First-principles data

CrTiHfN3 (P3m1, no. 156), -1% biaxial strain in the (0001) plane | SevenNet-0 (machine-learned potential) | V/N: 10 Å^3/atom
Sn4Si4C5Ge3 (P3m1, no. 156), at 6 GPa | rev-vdW-DF2 | V/N: 16 Å^3/atom
CdZnSSe (Pmm2, no. 25), at 1 GPa | PET-MAD-S 1.6 (machine-learned potential) | V/N: 24 Å^3/atom
PbRuPAs (P3m1) | WC | V/N: 23 Å^3/atom
Al6P2As3Sb (Cm, no. 8) | DFT (r2SCAN) | V/N: 23 Å^3/atom
InAlO3 (P63/mmc) | SevenNet-0 (machine-learned potential) | V/N: 11 Å^3/atom
KCo2Ga9 (P6/mmm, no. 191) | optB88-vdW | V/N: 18 Å^3/atom
InBAs2 (R3m, no. 160) | DFT (PBEsol) | V/N: 20 Å^3/atom
HfTiN2 (P3m1) | DFT (PBE) | V/N: 11 Å^3/atom
Si7C (P3m1), -0.8% uniaxial strain along [11-20] | GFN1-xTB (tight binding) (remark: doubtful: this method may have relaxed the cell to another structure than the given one) | V/N: 19 Å^3/atom
HfTiS4 (P-4m2) | DFT (PBEsol) | V/N: 19 Å^3/atom
L12 TiCo3 | AM05 | V/N: 11 Å^3/atom; vs measured: volume 11.80 Å³/atom (diffraction)
Ga3P2As (Cc, no. 9), -2% biaxial strain in the (001) plane | GFN1-xTB (tight binding) | V/N: 22 Å^3/atom
cobalt monoxide (CoO) (R3m, no. 160), -2% biaxial strain in the (0001) plane | rigid-ion Morse (force field) | V/N: 12 Å^3/atom; vs measured: unstrained CoO (Fm-3m): volume 9.65 Å³/atom (diffraction)
Pt3Ni2Ge2Si3 (Cmmm, no. 65), at 4 GPa | DFT (LDA) | V/N: 14 Å^3/atom
LiNbO3 (C2/m), -1.6% uniaxial strain along [010] | PET-OMat-S (machine-learned potential) | V/N: 13 Å^3/atom; vs measured: unstrained LiNbO3 (R3c): volume 10.61 Å³/atom (293 K, diffraction)
ordered Ge1.5Si1.5N4 (Cc, no. 9), -1.2% biaxial strain in the (001) plane | PET-OMAD-S (machine-learned potential) | V/N: 11 Å^3/atom
YSbTe4 (P-6m2), at 4.5 GPa | DFT (PBE) | V/N: 30 Å^3/atom
BaCaPd4Bi4 (I4/mmm, no. 139) | PET-OMAD-S (machine-learned potential) | V/N: 25 Å^3/atom
rocksalt scandium antimonide | DFT (PBEsol) | V/N: 24 Å^3/atom; vs measured: volume 25.05 Å³/atom (diffraction)
Ag6TeSe5 (P3m1, no. 156) | DFT (PBEsol) | V/N: 25 Å^3/atom
Sr2TiZrO6 (I4/m, no. 87) | SevenNet-l3i5+D3(BJ) (machine-learned potential) | V/N: 13 Å^3/atom
ordered Hf0.25Zr0.75O2 (R-3m, no. 166), at 5 GPa | DFT (PBE) | V/N: 11 Å^3/atom
KLaTi2O6 (P4/mmm, no. 123), +2.4% biaxial strain in the (001) plane | DFT (PBEsol) | V/N: 12 Å^3/atom